First-principles data

Calculations on VRuGe in P6̄m2 with HSE06 yield a density of states within about 0.2 eV of the Fermi level of 0.465 states/eV per atom, a mean Fermi velocity of 5.774 10⁵ m/s, a shear modulus (Hill average) of 72.53 GPa, a Young's modulus (Hill average) of 197.2 GPa, an elastic constant C11 of 411.3 GPa and an elastic constant C12 of 291.9 GPa.
Calculations on Zr₂InS in R3m with r²SCAN yield a density of 6.565 g/cm³, a mean distance to the nearest neighbour of 2.668 Å, a lattice constant a of 3.546 Å, a lattice constant c of 22.95 Å and a mean distance from the Zr site to its 3 nearest neighbours of 2.525 Å.
With PBEsol, we obtain for LaSn in Cmcm a resistivity at 300 K of 52 μΩ cm.
With PBEsol, we obtain for LaCN2Cl in P21/m a calculated band gap of 3.3 eV.
Calculations on NbZrTa₂Ge₂ in I4mm with r²SCAN-L yield a density of states within about 0.2 eV of the Fermi level of 0.359 states/eV per atom.
With MACE-MPA-0 (machine-learned potential), we obtain for Ag6SbAsO8 in P23 (remark: doubtful: the cell and its end members may not have kept one structure) an energy of mixing from Ag3AsO4 and Ag3SbO4 in the P-43n structure of 5.214 meV/atom.
Calculations on In₄GaAs₅ in Imm2 (-3% uniaxial deformation along [100]) with r²SCAN yield a lowest optical phonon at the zone centre (negative if imaginary) of 45.90 cm⁻¹.
With PET-OMat-S+D3(BJ) (machine-learned potential), we obtain for Sb2O3 in P21/c (-3.6% biaxial strain in the (010) plane, other dimensions held) a lowest optical phonon at the zone centre (negative if imaginary) of 23.27 cm⁻¹.
With DSH, we obtain for lanthanum sesquisulfide in P3̄m1 a calculated band gap of 3.5 eV. In experiments on La2S3 (phase not stated), the band gap is 2.8 eV.
Calculations on Mg₃PtZn₃Ge₂ in P6̄2m with r²SCAN+rVV10 yield a volume of 17 Å³ per atom.
Calculations on Mg₂SnGeO₆ in R3 with PBEsol (remark: without LO-TO splitting) yield a highest zone-center phonon frequency of 648 cm⁻¹.
Calculations on Na2BaS2 in I4/mmm with HSE06 yield a formation energy of -1.5 eV per atom.
With PET-OMat-S (machine-learned potential), we obtain for Co₂MnSn in Fm3̄m (remark: without LO-TO splitting) a highest zone-center phonon frequency of 241 cm⁻¹.
With r²SCAN, we obtain for KCN in Pnma a static dielectric constant of 3. Experimentally, KCN (Fm-3m) has a static permittivity of 6.15 (298 K, at 2 MHz).
Calculations on rutile-type silica with HSE06 yield a calculated smallest direct gap of 7.646 eV. In experiments on it, the optical gap is 8.75 eV (single crystal, 290 K, optical absorption threshold).
With HSE06, we obtain for Rb₂MgI₄ in I4/mmm a calculated band gap of 3.5 eV.
Calculations on VNO2F6 in Cmmm (at 3 GPa) with optPBE-vdW yield a volume of 12 Å³ per atom.
With MACE-MPA-0 (machine-learned potential), we obtain for CaB₂GeO₆ in R3̄ a shear modulus (Hill average) of 68.15 GPa, a Young's modulus (Hill average) of 172.8 GPa, an elastic constant C11 of 301.4 GPa, an elastic constant C12 of 82.96 GPa, an elastic constant C13 of 67.71 GPa and an elastic constant C33 of 147.6 GPa.
Calculations on KScO₂ in R3m with PBEsol (remark: without LO-TO splitting) yield a highest zone-center phonon frequency of 520 cm⁻¹.
Calculations on Ba₃In₂As₄ in C2/m with PET-MAD-S 1.6 (machine-learned potential) yield a formation energy of -1.1 eV per atom.
Calculations on SrCa₅P₃At₃ in Cm with PBEsol yield a bulk modulus of 35 GPa.
Calculations on indium antimonate in F4̄3m with SevenNet-0 (machine-learned potential) yield a volume of 30 Å³ per atom.
Calculations on NbAgCo4 in F-43m with MACE-MPA-0 (machine-learned potential) yield a volume of 13 Å³ per atom.
Calculations on BaZrWO₆ in P312 with PBEsol yield a formation energy of -2.9 eV per atom.